Calculated properties

| Compound | Symmetry | System | lab value | Functional | Theoretical energy band gap [eV] |
|---|---|---|---|---|---|
| Nb2Pd4InGa | Pmmm | +4.5% shear strain between [001] and [100] | - | HSE06 | 0.00 |
| Ga2B4As3Sb3 | P3m1, No. 156 | - | - | HSE06 | 0.93 |
| Hf5Fe4Cu | P4/mmm | - | - | HSEsol | 0.00 |
| IrCuZn6 | Pmm2, No. 25 | - | - | HSE06 | 0.00 |
| GeSe | P6_3/mmc, No. 194 | under 2 GPa pressure | GeSe (Pnma) at ambient pressure: band gap 1.13 eV (single crystal, room-temperature absorption) | r2SCAN+rVV10 | 0.00 |
| Sr2PtCu | P6_3/mmc, No. 194 | biaxial ε_∥ = -1.5%, (0001) plane | - | r2SCAN+SOC | 0.00 |
| C10H12N2O8S2 | P-1, No. 2 | biaxial ε_∥ = +1%, (001) plane | - | GLLB-SC | 6.05 |
| β-Ga2Se3 | - | -2% [001] uniaxial strain | unstrained Ga2Se3 (Cc): band gap 2.28 eV (optical absorption edge) | HSE06 | 2.12 |
| Mg5Ir6Al | Immm, No. 71 | - | - | HSE06 | 0.00 |
| PtPdSi4 | R-3m, No. 166 | - | - | r2SCAN+rVV10 | 0.00 |
| BaSCl | C2/m, No. 12 | - | - | PBEsol | 2.24 |
| COTe | R3m, No. 160 | -1% [11-20] uniaxial strain | - | HSE06+D3 | 3.96 |
| ZnAl2O4 spinel | - | biaxial ε_∥ = +3.6%, (111) plane | - | GLLB-SC | 5.81 |
| Ga6NP4As | P3m1, No. 156 | - | - | HSE06 | 0.29 |
| Sn6S2PoTe3 | C2/m, No. 12 | +2.25% [010] uniaxial strain | - | LDA | 0.00 |
| ScTaO4 | P2_12_12, No. 18 | - | - | PBEsol | 3.23 |
| rock-salt RbCl | - | - | band gap 8.5 eV (rock salt, mostly low-temperature values) | GW (G0W0@PBE) | 7.84 |
| Li2TeF6 | P-31m, No. 162 | P-31m ordering, 33% unlike pairs | - | r2SCAN+D3(BJ) | 2.35 |
| CoAu4Ni2Cu | P4mm | - | - | r2SCAN | 0.00 |
| NiAgCuAl | Pmmm | - | - | OFR2 | 0.00 |
| α-GeTe | - | applied [1-100]–[11-20] shear of +1.5% | unstrained GeTe (R3m): optical gap 0.5 eV | PBEsol | 0.25 |
| Li2Al2SeTe3 | C2, No. 5 | - | - | LDA | 2.28 |
| CaMg2S3 | C2/m | - | - | LDA | 2.90 |
| NbGeSi2O8 | Pm, No. 6 | - | - | r2SCAN | 0.00 |